Crystal, Symmetry, System, Method, Calculated band gap [eV], measured
Li2BaTa2O7, I4/mmm, -, r2SCAN, 2.68, -
NaKGeF6, F-43m, under biaxial strain of -1.5% in the (001) plane, SCAN, 7.11, -
ordered In0.5Ga0.5S0.25Se0.75, P3m1, at 0.5 GPa, PBE+D3(BJ), 0.53, -
GeBi2S2Te2, I-4m2, at 6 GPa, LDA, 0.00, -
ordered In0.8Al0.2P0.8As0.2, Imm2, -, HSE06, 1.34, -
skutterudite-type NiSb3, -, under biaxial strain of -1% in the (110) plane, PBE, 0.00, -
bromellite (BeO), -, -1.6% strain applied along the [0001] axis, GW (G0W0 from LDA), 10.75, "unstrained BeO (wurtzite, P63mc): band gap 10.6 eV"
Au6CdZrSe6, R3, -, LDA, 0.39, -
ZrPI, -, "sheet, +2% biaxial strain in its plane", PBEsol, 1.76, -
Ta2Cr3CN4, P3m1, -, r2SCAN, 0.00, -
PbZnSe2, P3m1, -, GLLB-SC, 1.34, -
ordered Sn0.125Si0.375Ge0.5, P3m1, "+1.5% shear, axes [0001] and [1-100]", LDA, 0.00, -
ZnO, -, -, GW (G0W0 from LDA), 2.43, "band gap 3.3 eV (adamantine, 300 K)"
dhcp Al, P63/mmc, at 3 GPa, rSCAN, 0.00, "Al (Fm-3m) at ambient pressure: band gap 0 eV (a metal, no gap)"
wurtzite Si0.5Ge0.5, -, -, GW (G0W0 from PBE), 0.88, "Si0.5Ge0.5 (alloy, amorphous): optical gap 1.45 eV (film, hydrogenated a-Si,Ge:H, about 50 at.% Ge, glow discharge, Tauc plot)"
PtNbTe4, P2/m, lattice parameters set to VPtTe4 values, LAK, 0.00, -
SnInCu, I4mm, -, LDA, 0.00, -
wurtzite GaN, P63mc, -, PW91, 1.95, "band gap 3.4 eV (wurtzite, at Γ)"
ordered Sn0.25Si0.75O2, P2/m, +1.5% strain applied along the [001] axis, HSE06@PBE, 4.91, -
MgGeSn2N4, C2, "+1.5% shear, axes [001] and [010]", HSE06@PBE, 1.50, -
B5NP4, Cm, "uniaxially strained by -3% along [010], zero transverse strain", GFN1-xTB (tight binding), 1.81, -
Ge2SiN4, Cc, under biaxial strain of -1.2% in the (001) plane, PBE, 2.96, -
Cd4PbSe5, Imm2, -, HSE06@PBE, 1.70, -
Nb2ZrBa3O9, P4/mmm, lattice parameters set to Ba3ZrTi2O9 values, PBE, 0.00, -